Within r2SCAN, YPtGa [P-62m] is found to have a V/N of 19.6 Å³/atom.
Within r2SCAN, V4W3 [I4/mmm] is found to have a V/N of 14.3 Å³/atom.
Within r2SCAN+rVV10, NaYSi2O4(OH)4 [I-4] is found to have a V/N of 9.2 Å³/atom.
AgHg2InTe4 [I-4] was studied in HSEsol, where its V/N equals 33.4 Å³/atom.
Within HSEsol, Rb2AlS2I [Cccm] is found to have a V/N of 32.4 Å³/atom.
Within r2SCAN+U, Ba14Mn14WO31 [F23] is found to have a V/N of 18.5 Å³/atom.
RbClF2 [I4/mcm] was studied in r2SCAN+rVV10, where its V/N equals 19.8 Å³/atom.
LiLu5Ti2O12 [P-1] was studied in r2SCANh, where its V/N equals 11.5 Å³/atom.
K2HfCl6 [I4/m] was studied in HSEsol, where its V/N equals 27.9 Å³/atom.
BaMgZnP2 [P3m1] was studied in LAK, where its V/N equals 24.2 Å³/atom.
Y3Co2In4 [P-6] was studied in r2SCAN, where its V/N equals 21.7 Å³/atom.
Within r2SCAN, KNaLi2O2 [P4/nmm] is found to have a V/N of 11.5 Å³/atom.
Within r2SCAN+rVV10, CaV2O5 [Pmmn] is found to have a V/N of 12.2 Å³/atom.
Within r2SCAN+U, Rb3NiF6 [I4/m] is found to have a V/N of 17.9 Å³/atom.
BaCaPb [Pnma] was studied in PBE, where its V/N equals 39.6 Å³/atom.
LiFeCl4 [P-42c] was studied in r2SCAN+rVV10, where its V/N equals 24.9 Å³/atom.
NiAlO2 [R-3m] was studied in r2SCAN, where its V/N equals 9.7 Å³/atom.
BaHgSiTe4 [I-4] was studied in HSE06+D3, where its V/N equals 33.2 Å³/atom.
Within r2SCAN, LiYMn2S4 [P2/m] is found to have a V/N of 18.9 Å³/atom.
Within HSE06+D3, LiCuBr2 [R-3m] is found to have a V/N of 24.0 Å³/atom.
Li8Sb2O9 [P-1] (nonmagnetic calculation) was studied in r2SCAN, where its V/N equals 9.8 Å³/atom.
Within r2SCAN+U+rVV10, FeCrBr4 [Pc] is found to have a V/N of 25.9 Å³/atom.
Within r2SCAN+rVV10, PbTaO4 [C2/c] is found to have a V/N of 13.5 Å³/atom.
Within HSE06+D3, Li4NbS2Cl3 [P-6m2] is found to have a V/N of 14.8 Å³/atom.
Measurements on NaHg2O2I (P6222) find a volume of 21.50 Å³/atom (diffraction). NaHg2O2I [P6_222] was studied in r2SCAN+rVV10, where its V/N equals 21.2 Å³/atom.
Within PBE, TiV2Cr [F-43m] is found to have a V/N of 13.7 Å³/atom.
BaSrPb [F-43m] was studied in r2SCAN, where its V/N equals 47.5 Å³/atom.
Within r2SCAN, CdSnS2 [R-3m] is found to have a V/N of 22.5 Å³/atom.
Rb2CrSnCl6 [P-1] was studied in r2SCAN+rVV10, where its V/N equals 27.4 Å³/atom.
YPaBr8 [I-4] was studied in r2SCAN+rVV10, where its V/N equals 29.1 Å³/atom.
Experimentally, Bi2O2Se (I4/mmm) has a volume of 18.49 Å³/atom (diffraction). Within r2SCAN+D4, Bi2O2Se [C2/m] is found to have a V/N of 21.1 Å³/atom.
In the lab, Li2NiO2 (Immm) shows a volume of 9.39 Å³/atom (diffraction). Within r2SCAN, orthorhombic Li2NiO2 is found to have a V/N of 9.2 Å³/atom.